First-principles data

## monoclinic Pb(SCN)₂ (#15)
r²SCAN+rVV10 results
atomic volume: 18.3 Å³/atom
lab value: volume 18.62 Å³/atom (diffraction)

## rhombohedral Ca₂Hf₇O₁₆ (#148)
DFT (r2SCAN) results
atomic volume: 12.2 Å³/atom
lab value: volume 12.21 Å³/atom (diffraction)

## monoclinic K₂Re₃S₆ (#15)
r²SCAN+rVV10 results
atomic volume: 21.4 Å³/atom
lab value: volume 21.43 Å³/atom (diffraction)

## monoclinic HfSn₂F₈ (#12)
r²SCAN+rVV10 results
atomic volume: 16.6 Å³/atom

## triclinic Mg₃Al₄Hf(HPO₄)₄(PO₄)₄·8H₂O (#1)
DFT (r2SCAN) results
atomic volume: 10.0 Å³/atom

## triclinic Ba₁₆Co₁₅VO₄₈ (#2)
r²SCAN+U results
atomic volume: 13.3 Å³/atom

## triclinic SrAs₂S₄ (#1)
r²SCAN+rVV10 results
atomic volume: 25.5 Å³/atom

## InGa15Mo8O48 (Fmm2)
r²SCANh results
atomic volume: 10.3 Å³/atom

## monoclinic Ba₁₆Mn₇GeO₃₂ (#12)
r²SCAN+U results
atomic volume: 14.7 Å³/atom

## monoclinic Sc₂Ni₈Al₂H (#5), no spin
DFT (r2SCAN) results
atomic volume: 12.2 Å³/atom

## tetragonal ordered Mg₀.₅Hg₀.₅S (#115)
hybrid DFT (HSE06) results
atomic volume: 24.2 Å³/atom

## tetragonal Cs₃LaI₆ (#84)
DFT (r2SCAN) results
atomic volume: 50.7 Å³/atom